Ti5O9 in P-1 by HSE06 → site magnetic moment (max.) 0.65 μ_B, magnetization 0.00 T, ferromagnetic stabilization energy relative to the lowest competing magnetic order -3 meV per magnetic atom
AlMn2C in P6_3/mmc by r2SCAN → site magnetic moment (max.) 2.34 μ_B, magnetization 0.00 T, modulus of the electron spin polarization P(EF) 0.00 %, ferromagnetic stabilization energy relative to the lowest competing magnetic order -31 meV per magnetic atom
Bi2NiTi4 in I4/mcm by r2SCAN → site magnetic moment (max.) 0.50 μ_B, magnetization 0.00 T, modulus of the electron spin polarization P(EF) 0.00 %, ferromagnetic stabilization energy relative to the lowest competing magnetic order -13 meV per magnetic atom
Co5Mn in P-62m by r2SCAN → site magnetic moment (max.) 3.39 μ_B, magnetization 2.16 T, modulus of the electron spin polarization P(EF) 60 %, ferromagnetic stabilization energy relative to the lowest competing magnetic order 34.8 meV per magnetic atom
GaMnGe in P4/nmm by r2SCAN → site magnetic moment (max.) 3.42 μ_B, magnetization 0.00 T, modulus of the electron spin polarization P(EF) 0.00 %, ferromagnetic stabilization energy relative to the lowest competing magnetic order -18 meV per magnetic atom [measured: ordered moment = 1.66 μB (Cu2Sb type, for Mn, M(I) site), saturation magnetisation = 0.417 T (293 K)]
Th6Mn23-type Co23Hf6 by r2SCAN → site magnetic moment (max.) 2.15 μ_B, magnetization 1.05 T, modulus of the electron spin polarization P(EF) 29 %, ferromagnetic stabilization energy relative to the lowest competing magnetic order 53 meV per magnetic atom [measured: saturation moment per atom = 0.523 μB (Th6Mn23 type)]
calcium ferrite-type Rh2NaO4 by r2SCAN (remark: the magnetic order is undecided) → site magnetic moment (max.) 0.27 μ_B, magnetization 0.16 T, modulus of the electron spin polarization P(EF) 46 %, ferromagnetic stabilization energy relative to the lowest competing magnetic order 2 meV per magnetic atom
alpha-FeC2O4·2H2O by r2SCAN (remark: the magnetic order is undecided) → site magnetic moment (max.) 3.45 μ_B, magnetization 0.37 T
Fe3MnTa2 in P6_3/mmc by r2SCAN → site magnetic moment (max.) 2.60 μ_B, magnetization 0.30 T, modulus of the electron spin polarization P(EF) 1 %, ferromagnetic stabilization energy relative to the lowest competing magnetic order -25.4 meV per magnetic atom
Ti3O13P3 in P2_1/m by r2SCAN+U → site magnetic moment (max.) 0.68 μ_B, magnetization 0.00 T, ferromagnetic stabilization energy relative to the lowest competing magnetic order -28 meV per magnetic atom
Gd3As2Te in P-3m1 by r2SCAN (remark: the magnetic order is undecided) → site magnetic moment (max.) 7.06 μ_B, magnetization 0.00 T, modulus of the electron spin polarization P(EF) 0.00 %, ferromagnetic stabilization energy relative to the lowest competing magnetic order -14 meV per magnetic atom
FeCuO3 in R-3 by r2SCAN+U → site magnetic moment (max.) 3.82 μ_B, magnetization 0.72 T, ferromagnetic stabilization energy relative to the lowest competing magnetic order -255 meV per magnetic atom
YCu2O4 in C2/c by r2SCAN+U → site magnetic moment (max.) 0.64 μ_B, magnetization 0.00 T, ferromagnetic stabilization energy relative to the lowest competing magnetic order -2 meV per magnetic atom
V2NbO6 in P1 by r2SCAN → site magnetic moment (max.) 1.13 μ_B, magnetization 0.00 T, modulus of the electron spin polarization P(EF) 0.00 %, ferromagnetic stabilization energy relative to the lowest competing magnetic order -5 meV per magnetic atom
V12Ag5O32 in Cm by r2SCAN (remark: the magnetic order is undecided) → site magnetic moment (max.) 0.17 μ_B, magnetization 0.02 T, modulus of the electron spin polarization P(EF) 100 %, ferromagnetic stabilization energy relative to the lowest competing magnetic order 0.0 meV per magnetic atom
V2MgO5 in Pmmn by r2SCAN+U → site magnetic moment (max.) 0.72 μ_B, magnetization 0.00 T, ferromagnetic stabilization energy relative to the lowest competing magnetic order -7 meV per magnetic atom
Na2MnSnS4 in I-4 by HSE06 → site magnetic moment (max.) 4.32 μ_B, magnetization 0.00 T, ferromagnetic stabilization energy relative to the lowest competing magnetic order -4 meV per magnetic atom
Ruddlesden-Popper Mn2Sr3O7 by r2SCAN → site magnetic moment (max.) 2.41 μ_B, magnetization 0.00 T, ferromagnetic stabilization energy relative to the lowest competing magnetic order -80 meV per magnetic atom
MoCr3La2Sr2O12 in C2/m by r2SCAN (remark: the magnetic order is undecided) → site magnetic moment (max.) 2.30 μ_B, magnetization 0.10 T, ferromagnetic stabilization energy relative to the lowest competing magnetic order -70 meV per magnetic atom
ZrHfN in P3m1 by r2SCAN → site magnetic moment (max.) 0.04 μ_B, magnetization 0.05 T, modulus of the electron spin polarization P(EF) 14 %
Ta4FeS8 in P6_3/mmc by r2SCAN → site magnetic moment (max.) 3.22 μ_B, magnetization 0.16 T, modulus of the electron spin polarization P(EF) 7 %, ferromagnetic stabilization energy relative to the lowest competing magnetic order 16 meV per magnetic atom
Gd2SrO4 in Pnma by r2SCAN → site magnetic moment (max.) 6.85 μ_B, magnetization 0.00 T, ferromagnetic stabilization energy relative to the lowest competing magnetic order -4 meV per magnetic atom [measured: ordered moment = 6.8 μB (for Gd, 1.6 K, powder neutron diffraction)]
Sn2In2Co3 in Immm by r2SCAN → site magnetic moment (max.) 1.02 μ_B, magnetization 0.19 T, modulus of the electron spin polarization P(EF) 15 %, ferromagnetic stabilization energy relative to the lowest competing magnetic order 21 meV per magnetic atom
CrSmTeO6 in P-31c by PBE0 (remark: 4f moments left out) → site magnetic moment (max.) 2.44 μ_B, magnetization 0.00 T, ferromagnetic stabilization energy relative to the lowest competing magnetic order -4 meV per magnetic atom